Computed values

PET-OMat-S (machine-learned potential) run on Li3TaSe2Te2 [#35] (remark: without LO-TO splitting) finished: highest-frequency Γ mode without LO–TO splitting = 364 cm^-1
MACE-MPA-0+D3(BJ) (machine-learned potential) run on BaBrI [#216], under 4 GPa pressure (remark: without LO-TO splitting) finished: highest-frequency Γ mode without LO–TO splitting = 113 cm^-1
MACE-MPA-0 (machine-learned potential) run on ordered In1.5Al0.5O3 [#8] (remark: without LO-TO splitting) finished: highest-frequency Γ mode without LO–TO splitting = 671 cm^-1
PBEsol run on tetragonal zirconia, under uniaxial strain of -2% in the [110] direction (remark: without LO-TO splitting) finished: highest-frequency Γ mode without LO–TO splitting = 655 cm^-1; vs measured: unstrained ZrO2 (tetragonal, P42/nmc): highest zone-centre phonon 648 cm⁻¹ (powder, Raman spectroscopy)
vdW-DF run on ZnGeN2 [P-6m2] (remark: without LO-TO splitting) finished: highest-frequency Γ mode without LO–TO splitting = 587 cm^-1; vs measured: ZnGeN2 (Pna21): highest zone-centre phonon 785.9 cm⁻¹ (single crystal, polarized micro-Raman)
PET-OMat-S+D3(BJ) (machine-learned potential) run on ordered In0.5Ga0.5Se0.5Te0.5 [#187] (remark: without LO-TO splitting) finished: highest-frequency Γ mode without LO–TO splitting = 279 cm^-1
EAM (force field) run on CsCl-type PtAl (remark: without LO-TO splitting) finished: highest-frequency Γ mode without LO–TO splitting = 199 cm^-1
r2SCAN run on H2MnO2, 2D sheet, biaxial in-plane strain ε = -1% (remark: without LO-TO splitting) finished: highest-frequency Γ mode without LO–TO splitting = 3843 cm^-1
PBEsol run on TiTaC2 [#59] (remark: without LO-TO splitting) finished: highest-frequency Γ mode without LO–TO splitting = 672 cm^-1
vdW-DF run on lithium hydride [#194] (remark: without LO-TO splitting) finished: highest-frequency Γ mode without LO–TO splitting = 1004 cm^-1; vs measured: LiH (Fm-3m): highest zone-centre phonon 592 cm⁻¹ (zone-centre TO phonon)
SevenNet-l3i5 (machine-learned potential) run on ordered Hg0.5Zn0.5Se [#156], under uniaxial strain of +1% in the [0001] direction (remark: without LO-TO splitting) finished: highest-frequency Γ mode without LO–TO splitting = 183 cm^-1
SevenNet-0 (machine-learned potential) run on Heusler ZnCo2Ge (remark: without LO-TO splitting) finished: highest-frequency Γ mode without LO–TO splitting = 207 cm^-1
PBE run on AgCuAl2 [#10], -2.4% isotropic strain within the (001) plane (remark: without LO-TO splitting) finished: highest-frequency Γ mode without LO–TO splitting = 313 cm^-1
PBE run on LuH2Cl [#191], using the YH2Cl cell parameters (remark: without LO-TO splitting) finished: highest-frequency Γ mode without LO–TO splitting = 1256 cm^-1
SevenNet-l3i5 (machine-learned potential) run on HfZrNb2O8 [C222] (remark: without LO-TO splitting) finished: highest-frequency Γ mode without LO–TO splitting = 732 cm^-1
optB88-vdW run on AsPS3 [#12], using the AsPSe3 cell parameters (remark: without LO-TO splitting) finished: highest-frequency Γ mode without LO–TO splitting = 436 cm^-1